First-principles data

half-Heusler RuTeZr, +1.6% [111] uniaxial strain by PET-OMat-S (machine-learned potential) => elastic strain energy 3.168 meV/atom, uniaxial stress (tension positive) 2.985 GPa
O$_{8}$SnTi$_{3}$ [P$\bar{4}$3m, No. 215] by revTPSS => volume 9.9 Å³ per atom
Nb2O5 [C2/m] by HSE12s => calculated direct band gap 4.386 eV; vs expt.: Nb2O5 (orthorhombic, Pbam): band gap 3.5 eV
ordered Mg$_{0.5}$Zn$_{0.5}$Se [R3m, No. 160], under an applied pressure of 1.5 GPa by PET-OMat-S (machine-learned potential) => volume 24.6 Å³ per atom
AgBS$_{2}$ [C2/m, No. 12], lattice fixed to that of AgBSe$_{2}$ by HSE06 => calculated VBM–CBM gap 0.00 eV
BaLaSc$_{2}$ [P4/mmm, No. 123] by PBEsol => c$_{44}$ 24.97 GPa, directionally averaged bare plasma frequency 3.499 eV, basal-plane Drude plasma energy ħω_p 3.954 eV, c-axis unscreened plasma energy 2.337 eV, product of resistivity and electron mean free path, averaged over directions 13.47 10⁻¹⁶ Ω m², product of resistivity and electron mean free path in the ab plane 10.70 10⁻¹⁶ Ω m²
anti-B-sesquioxide-type magnesium nitride by r²SCAN => volume 11.5 Å³ per atom
AlIn3O4 [Amm2] by r²SCAN => volume 16.7 Å³ per atom
ordered Hf$_{0.5}$Zr$_{0.5}$Au$_{4}$ [P4/m, No. 83] by r²SCAN (remark: without LO-TO splitting) => highest optical phonon frequency at Γ 176 cm^-1
L12 NiPt$_{3}$ by r2SCAN+rVV10 => volume 14.1 Å³ per atom
MoSi$_{2}$ (molybdenum disilicide) [P4/mmm, No. 123], lattice fixed to that of MoAl$_{2}$ by MS-B86bl => electronic density of states near the Fermi level (within about 0.2 eV) 0.592 states/eV per atom
Al$_{2}$La$_{6}$O [Fm$\bar{3}$m, No. 225] by HISS => electronic density of states near the Fermi level (within about 0.2 eV) 0.715 states/eV per atom
α-PbO2-type calcium chloride by r²SCAN => transverse acoustic velocity v$_{T}$ in polycrystalline form 2.305 km s⁻¹, Debye temperature from elastic constants 254.2 K
AuRuVZn [F$\bar{4}$3m, No. 216] by HSE06 => magnetic moment 0.50 Bohr magnetons per atom
BBrCd$_{2}$ClO$_{3}$Rb [R3, No. 146] by rSCAN (remark: doubtful: it includes the strain energy of another functional's geometry) => ΔE$_{f}$ -1.84 eV per atom
MgO$_{2}$ (magnesium peroxide) [Pa$\bar{3}$, No. 205], -1.5% [001] uniaxial strain by DD-r2SCANH => calculated VBM–CBM gap 8.97 eV; vs expt.: MgO2 (Pa-3): optical gap 4.41 eV (nanostructure, UV-Vis absorption)
AgTlGeF6 [P312] by r2SCAN+SOC => ΔE$_{f}$ -2.21 eV per atom
CuSiSr$_{2}$ [R3m, No. 160] by HISS => calculated VBM–CBM gap 0.00 eV
CGeSi$_{2}$ [P$\bar{4}$m2, No. 115] by OFR2 => electronic density of states near the Fermi level (within about 0.4 eV) 0.153 states/eV per atom
Sc$_{4}$Se$_{3}$Si [I4/mmm, No. 139] by PBEsol => volume 19.7 Å³ per atom
SrMgAu2Si2 [P-3m1] by r²SCAN => volume 20.3 Å³ per atom
YCo2SiP [I4mm] by WC => calculated VBM–CBM gap 0.00 eV
BaPbI [R-3m] by MACE-MPA-0+D3(BJ) (machine-learned potential) => compression modulus 12 GPa
Nb3Rh [Pm-3n], +0.5% uniaxial strain along [110] by PBEsol => frequency of the lowest Γ-point optical mode (negative values denote imaginary frequencies) 106.5 cm^-1